Simulation summary

Task: estimate the HSE06 result for TiCu3O4 (space group P2/m) (at p = 4.5 GPa).
Answer: largest local magnetic moment (spin contribution) 0.725 Bohr magnetons

Task: estimate the r²SCAN result for MgZnHf2O6 (space group R3) (-0.5% biaxial strain in the (11-20) plane).
Answer: strain perpendicular to the (11-20) plane 0.396 %

Q: What does r²SCAN give for ZrSi3CGe3 (space group R3m)?
A: The density of states N(E) averaged over approximately EF ± 0.2 eV is 0.155 states/eV per atom.

Q: What does PBEsol give for alpha-caesium antimony chloride (space group P321)?
A: The volume is 32.5 Å³ per atom.
Measurements on Cs3Sb2Cl9 (P321) find a volume of 33.68 Å³/atom (diffraction).

Task: estimate the HSE03 result for an isolated sheet of B2PN (biaxial strain ε∥ = -3%).
Answer: theoretical smallest direct gap 2.244 eV

Task: estimate the PBEsol result for Ti2WGe6 (space group C222) (biaxial ε∥ = -3%, (001) plane).
Answer: density of states N(E) averaged over approximately EF ± 0.2 eV 0.311 states/eV per atom, energy relative to the unstrained structure 33.48 meV/atom and avg. in-plane stress (+ = tension) -12.42 GPa

Task: estimate the optB86b-vdW result for ordered Nb0.5Ta0.5Mo (space group Fm-3m) (biaxial ε∥ = -2%, (001) plane).
Answer: theoretical band gap 0.00 eV

Task: estimate the PBEsol result for L12 MgAg3 (space group Pm-3m) (biaxial ε∥ = +1.5%, (001) plane) (remark: doubtful).
Answer: energy relative to the unstrained structure 2.769 meV/atom

Task: estimate the GLLB-SC result for Sn4S2SeTe (space group Pm) (biaxial ε∥ = -1%, (100) plane).
Answer: mh* (harmonic average over directions) 0.364 m_e

Q: What does PBE+D3(BJ) give for CsLuS2O8 (space group C2/m)?
A: The enthalpy of formation is -2.08 eV per atom.

Q: What does PET-OMat-S (machine-learned potential) give for zinc-blende vanadium(III) nitride (space group F-43m) (remark: not the ground state)?
A: The energy relative to the WC-type phase is 344.1 meV/atom.

Q: What does WC give for Ag2TaNbO6 (space group R-3)?
A: The mh* (harmonic average over directions) is 1.869 m_e.

Q: What does PBEsol give for ordered Mg0.5Zn0.5O (space group Cmmm) (remark: without LO-TO splitting)?
A: The highest optical phonon frequency at Γ is 590 1/cm.

Task: estimate the PBEsol result for Sn2Si3C4Ge (space group R3m) (biaxial ε∥ = +1%, (0001) plane).
Answer: density of states N(E) averaged over approximately EF ± 0.2 eV 0.099 states/eV per atom, energy relative to the unstrained structure 2.669 meV/atom and avg. in-plane stress (+ = tension) 2.999 GPa

Task: estimate the PBE+D3(BJ) result for HgZnSSe (space group P3m1).
Answer: theoretical band gap 0.44 eV

Q: What does LDA give for a sheet of ScCl3?
A: The theoretical band gap is 3.77 eV.

Task: estimate the PBEsol result for CdPbS2 (space group P4/mmm) (at p = 4 GPa).
Answer: density of states N(E) averaged over approximately EF ± 0.2 eV 0.139 states/eV per atom

Q: What does PBE give for stannite AZTS?
A: The lowest optical-branch frequency at the BZ center (negative for an imaginary mode) is 44.66 1/cm.

Q: What does WC give for CsPbI3 (space group Pm-3m) (on the lattice of RbPbI3)?
A: The theoretical band gap is 1.17 eV.

Q: What does PW91 give for B2 TiAu (space group Pm-3m)?
A: The theoretical band gap is 0.00 eV.

Task: estimate the SevenNet-0 (machine-learned potential) result for TiCuAl2 (space group Imm2) (ε_[010] = +3%, uniaxial).
Answer: energy relative to the unstrained structure 1.849 meV/atom and uniaxial stress σ (positive in tension) 1.151 GPa

Q: What does GFN1-xTB (tight binding) give for 2H-tungsten(IV) selenide (space group P63/mmc) (biaxial ε∥ = +2%, (0001) plane)?
A: The lowest optical-branch frequency at the BZ center (negative for an imaginary mode) is 21.22 1/cm.

Q: What does PBE give for enargite Cu3AsS4 (biaxial ε∥ = -0.5%, (001) plane)?
A: The volume is 18.7 Å³ per atom.
In experiments on unstrained Cu3AsS4 (Pmn21), the volume is 18.37 Å³/atom (diffraction).

Task: estimate the r²SCAN result for CrMn6SbO12 (space group C2/m).
Answer: largest local magnetic moment (spin contribution) 3.890 Bohr magnetons